GGA-PBEsol gives indium monoselenide (I4/mmm) ((110) plane strained biaxially by -1%) a calculated band gap of 0.00 eV. As measured, unstrained InSe (R3m) has a band gap of 1.22 eV (modulated reflectance at room temperature). r²SCAN predicts that Rh3AgCu4 (P2/m) has a calculated band gap of 0.00 eV. GGA-PBEsol gives 4H-zinc sulphide (P63mc) (+1% biaxial strain parallel to (11-20), zero out-of-plane strain) a calculated band gap of 2.00 eV. In the lab, unstrained ZnS (4H, P63mc) shows a band gap of 3.85 eV. DD-r2SCANH predicts that Na2AuCoO4 (Pm) (4 GPa) has a calculated band gap of 3.80 eV. DD-PBE0 predicts that monoclinic benzene (C6H6) has a calculated band gap of 7.06 eV. HSE predicts that Mg5VO6 (C2/m) has a calculated band gap of 3.10 eV. GW (G0W0@r2SCAN) gives carbon disulphide (Cmce) a calculated band gap of 6.23 eV. PBEsol+DMFT gives Ti3Co13 (P-6m2) (at 16 GPa) a calculated band gap of 0.00 eV.